Computed values

Formula; Symmetry; Case; Method; Remark; Result; expt.
Sc3GaAlN5; I4mm; -1.5% biaxial strain in the (001) plane; DFT-PBEsol; -; "strain energy 6.730 meV per atom; mean in-plane stress σ_∥ (positive = tensile) -6.986 GPa"; -
ScNi5; P6/mmm, No. 191; uniaxial strain ∥ [0001]: -2.4%; RPBE; -; net spin moment 0.27 μB per atom; -
SrHfBi2Sb2; Aem2, No. 39; -; PET-MAD-S 1.6 (machine-learned potential); without LO-TO splitting; highest-frequency Γ mode without LO–TO splitting 155 cm⁻¹; -
HfSnO4; R-3m, No. 166; -; LAK; -; hole conductivity effective mass (directional harmonic mean) 1.126 m₀; -
MoW3S8; Imm2, No. 44; -; DFT (LDA); -; atomic volume 16.9 A^3/atom; -
Fe3Pt2Ni5; C2/m, No. 12; biaxially strained by +4.5% in the (001) plane; DFT-PBEsol; -; "density of electronic states g(E) within roughly 0.2 eV on either side of the Fermi level 1.230 states/eV per atom; near-E_F spin polarization -66.90 %; highest spin magnetic moment among all atomic sites 2.901 Bohr magnetons"; -
NbWS3Se; C2/m, No. 12; biaxially strained by -0.75% in the (100) plane; PBE+D3(BJ); -; "a-axis length 24.98 Å; b-axis lattice constant 3.235 Å; lattice parameter c 5.606 Å; mass density 6.787 g/cm3; nearest-neighbor distance averaged over all atoms 2.438 Å; shortest Se–X distance (X in the first shell) 2.542 Å"; -
YScSi2O7; C2/c, No. 15; C2 site ordering, fraction of unlike pairs = 33%; DFT-PBEsol; -; atomic volume 12.2 A^3/atom; -
Ga3PAs2; P3m1, No. 156; -; DFT (LDA); -; bulk modulus K 78 GPa; -
HfZrSe4; P-4m2; at 3 GPa; HSE06@PBE; -; theoretical energy gap 0.78 eV; -
BiScSb2Te6; R3m, No. 160; -; r2SCAN+D3(BJ); -; hole conductivity effective mass (directional harmonic mean) 0.281 m₀; -
YbSnWO6; P4mm, No. 99; 3 GPa; DFT-r2SCAN; -; density of electronic states g(E) within roughly 0.2 eV on either side of the Fermi level 0.660 states/eV per atom; -
ZnB4Ge; Pmmm; -; MACE-MPA-0 (machine-learned potential); -; E_f 0.45 eV/atom; -
BaNbAsO6; P312, No. 149; -; DFT-PBE; without LO-TO splitting; highest-frequency Γ mode without LO–TO splitting 708 cm⁻¹; -
hafnium zirconate (HfZrO4); Cmmm, No. 65; -; DFT-PBEsol; -; energy difference ΔE with respect to the C2/m phase 8.69 meV per atom; -
CaSn3Se2S2; P4/mmm, No. 123; -; DFT-PBEsol; -; atomic volume 24.8 A^3/atom; -
InGaSe2; R3m, No. 160; -; r2SCAN+D3(BJ); -; hole conductivity effective mass (directional harmonic mean) 0.248 m₀; -
CsMn2P2; I4/mmm, No. 139; -; DFT-PBE; -; "a-axis length 3.816 Å; lattice parameter c 14.80 Å; mass density 4.695 g/cm3; nearest-neighbor distance averaged over all atoms 2.550 Å; shortest Mn–X distance (X in the first shell) 2.274 Å; maximum first-shell Mn–neighbour separation r_max 2.274 Å"; a = 4.074, c = 14.12 Å (10 K, X-ray powder diffraction)
RhNiAl2; P4/mmm; -1.2% uniaxial strain along [001]; WC; -; theoretical energy gap 0.00 eV; -
lautite (CuAsS); -; -; DFT-PBEsol; -; "a-axis length 11.26 Å; b-axis lattice constant 3.758 Å; lattice parameter c 5.367 Å; mass density 4.986 g/cm3; nearest-neighbor distance averaged over all atoms 2.264 Å; shortest S–X distance (X in the first shell) 2.255 Å"; "a = 11.356, b = 3.754, c = 5.453 Å (diffraction, on the paper's own axes); CuAsS (lautite, Pna21): density 4.9 g/cm³ (measured)"
TaWS2Te2; P-6m2, No. 187; -; r2SCAN+D3(BJ); -; "mass density 8.544 g/cm3; nearest-neighbor distance averaged over all atoms 2.599 Å; a-axis length 3.411 Å; lattice parameter c 13.20 Å; average distance from the W site to its 6 nearest neighbors 2.708 Å"; -
In4PAs2Sb; Pmm2, No. 25; -; PET-OMat-S (machine-learned potential); -; lowest ω_opt(Γ) (< 0 if imaginary) 41.73 cm⁻¹; -
monoclinic zirconium(IV) oxide; -; biaxially strained by +1.5% in the (001) plane; DFT-PBEsol; -; "a-axis length 5.205 Å; b-axis lattice constant 5.291 Å; lattice parameter c 5.233 Å; mass density 5.771 g/cm3; nearest-neighbor distance averaged over all atoms 2.105 Å; shortest Zr–X distance (X in the first shell) 2.076 Å"; "ZrO2 (P21/c): a = 5.147, b = 5.205, c = 5.319 Å (powder XRD, on the paper's own axes); unstrained ZrO2 (baddeleyite, P21/c): density 5.89 g/cm³ (specific gravity)"
CaCu5-type LaCo5; -; biaxially strained by +2.4% in the (11-20) plane; vdW-DF-C09; -; "density of electronic states g(E) within roughly 0.2 eV on either side of the Fermi level 1.576 states/eV per atom; near-E_F spin polarization -76.71 %; highest spin magnetic moment among all atomic sites 1.388 Bohr magnetons"; unstrained LaCo5 (P6/mmm): ordered moment 1.6 μB (for Co, 293 K, time-of-flight neutron powder diffraction)